First-principles data

Crystal & Symmetry & Method & Mean atomic volume [Å³/atom] & observed \\
\hline
Na6O(SeO4)2 & Fm-3m & r²SCAN & 14 & - \\
Gd1 Si1 Zn1 & No. 194 & r²SCAN & 20 & - \\
Mn1 S5 Sr3 & No. 176 & r²SCAN & 23 & - \\
Li1 N1 Ni1 & No. 14 & r²SCAN+rVV10 & 9 & - \\
Cl5 O1 Sb1 & No. 146 & r²SCAN+D3 & 28 & - \\
lanthanum diiodide & No. 139 & PBE & 42 & volume 35.81 Å³/atom (diffraction) \\
Ba2 Ge1 Hf1 O6 & No. 225 & HSE06 & 13 & - \\
caesium lithium sulphate & No. 173 & r²SCAN0 & 16 & CsLiSO4 (Pnma): volume 16.25 Å³/atom (diffraction) \\
B6 Ca3 Co7 Ni2 & No. 65 & r²SCAN & 11 & - \\
Li5NiO4 & Aea2 & r²SCAN & 9 & - \\
As3 Mn2 Rb1 Zn2 & No. 53 & r²SCAN+rVV10 & 22 & - \\
Li2 Sr1 Te2 & No. 139 & PBE & 27 & - \\
Co1 Ga1 Os1 Zr1 & No. 216 & r²SCAN & 15 & - \\
LiS·H2O & C2/m & r²SCAN & 15 & - \\
F8 Mn3 & No. 12 & r²SCAN+rVV10 & 13 & - \\
Ge2 In1 Sn2 Te1 & No. 164 & r²SCAN+rVV10 & 31 & - \\
O12 Si5 Ti1 & No. 1 & r²SCAN & 17 & - \\
potassium cyanate & No. 46 & r²SCAN & 16 & - \\
B2 Co2 Dy1 & No. 139 & PBE & 12 & - \\
lithium cobalt arsenate & No. 7 & PBE & 13 & - \\
VMnB4 & P6/mmm & r²SCAN & 8 & - \\
Fe2O3 & Cm & r²SCAN+U & 11 & Fe2O3 (R-3c): volume 10.06 Å³/atom (diffraction) \\
vanadium dioxyfluoride & No. 5 & r²SCAN+rVV10 & 12 & - \\
Cs1 In1 Pb2 Se4 & No. 63 & r²SCAN+rVV10 & 32 & - \\
Ba4Lu2Ti2O11 & R-3m & HSE06 & 16 & - \\
Cu2 F11 Na7 & No. 2 & r²SCAN & 13 & - \\
Cr1 Cs1 Fe1 O4 & No. 33 & r²SCAN+U & 18 & - \\
Bi1 O3 Ra1 & No. 225 & r²SCAN & 17 & - \\
thallium chloroplatinate & No. 225 & r²SCAN+rVV10 & 25 & volume 25.79 Å³/atom (diffraction) \\
B6 Ca2 Pd9 & No. 191 & r²SCAN & 15 & - \\
CsMnVO4 & F-43m & r²SCAN+U & 22 & - \\
NaBeF3 & Pbcm & r²SCAN+rVV10 & 10 & - \\